Computed values

r2SCAN meta-GGA gives ordered Cd0.75Zn0.25O (No. 215) (biaxially strained by +1% in the (110) plane, cell otherwise fixed) a theoretical minimum direct energy gap of 0.191 eV. In experiments on unstrained Cd0.75Zn0.25O (alloy, Fm-3m), the optical gap is 2.8 eV.
HISS gives C1 O1 Ru2 (No. 141) (remark: doubtful: it relaxed to a cell whose proportions differ from the given one's by over 8%) a minimum optical phonon frequency ω_min at the Γ point (imaginary modes negative) of -733.2 cm-1.
r2SCAN meta-GGA predicts that Sn4Se3Te (R-3m) (+1.5% biaxial strain in the (0001) plane) has a V/N of 28.8 Å³ per atom.
r2SCAN meta-GGA predicts that Co3 Hf1 In3 Zn3 Zr2 (No. 44) (under biaxial strain of +0.5% in the (001) plane) has a minimum optical phonon frequency ω_min at the Γ point (imaginary modes negative) of 46.50 cm-1.
mBEEF gives stannite Cu2HgGeTe4 (I-42m) a ΔEf of -0.18 eV/atom.
DFT (PBEsol) gives the yttrium scandium indium nitride YScIn2N4 (No. 99) a C33 of 297.5 GPa, a C44 of 119.4 GPa, a ν (Hill average) of 0.247, a longitudinal wave velocity of the polycrystalline aggregate of 6.868 km s⁻¹, an isotropic aggregate VS of 3.981 km s⁻¹ and a θD from the mean sound velocity of 563.8 K.
PBEsol+DMFT gives the Ir-Co-Ni compound Ir10CoNi (No. 139) a largest paramagnetic-state d-shell local moment at long times of 0.864 μB, a largest instantaneous d-shell moment m_inst of 1.635 μB and a quasiparticle mass enhancement factor m*/mb of 1.415.
DFT (PBEsol) gives the hafnium palladium germanide HfPdGe (No. 186) a C33 of 204.5 GPa, a C44 of 72.80 GPa, an intraband plasma frequency ωp (isotropic average) of 2.372 eV, an unscreened plasma energy in the basal plane of 2.570 eV, a c-axis Drude plasma frequency of 1.916 eV and a (ρλ)_avg over directions of 37.44 10⁻¹⁶ Ω m².
r2SCAN+D3(BJ)-ATM predicts that In4AlN2Sb3 (R3m) has a ΔEf of 0.08 eV/atom.
OFR2 gives Ti2MoNi (P4/mmm) a V/N of 14.4 Å³ per atom.
LDA (VWN) predicts that lanthanum scandate (LaScO3) (No. 187) has a hole effective mass mh* harmonically averaged over directions of 1.509 mₑ.
r2SCAN+SOC gives the rubidium potassium lutetium bromide RbK2LuBr6 (No. 146) a V/N of 39.1 Å³ per atom.